HSE06 run on CaCd2P2 (P-3m1) finished: calculated E_g^dir = 1.65 eV [measured: band gap 1.58 eV (powder, photoluminescence)]
HSE06 run on TeOF2 (P41) finished: calculated E_g^dir = 5.96 eV
HSE06 run on NbIBr3 (P-1) finished: calculated E_g^dir = 1.34 eV
HSE06 run on RbLa3Au2O6 (R-3m) finished: calculated E_g^dir = 3.98 eV, theoretical density = 7.05 g/cm3, signed distance to the hull of all other phases (positive above) = 51 meV/atom
HSE06 run on SrFeH8 (P4/nmm) finished: calculated E_g^dir = 3.89 eV
HSE06 run on LiTl2BiF6 (Fm-3m) finished: calculated E_g^dir = 5.23 eV
r²SCAN+D4 run on C2N4SeS (Pc) finished: calculated E_g^dir = 2.25 eV
HSE06 run on double perovskite Ba2CaMoO6 finished: calculated E_g^dir = 3.51 eV
HSE06 run on thallium hexafluoroaluminate (Tl3AlF6) (C2/m) finished: calculated E_g^dir = 5.25 eV
r2SCAN run on LaLuSc2O6 (Pmn21) finished: calculated E_g^dir = 4.77 eV
r2SCAN run on CuCrHfS4 (Imma) finished: calculated E_g^dir = 0.48 eV
PBE run on AgBiS2 (R-3m) finished: calculated E_g^dir = 1.23 eV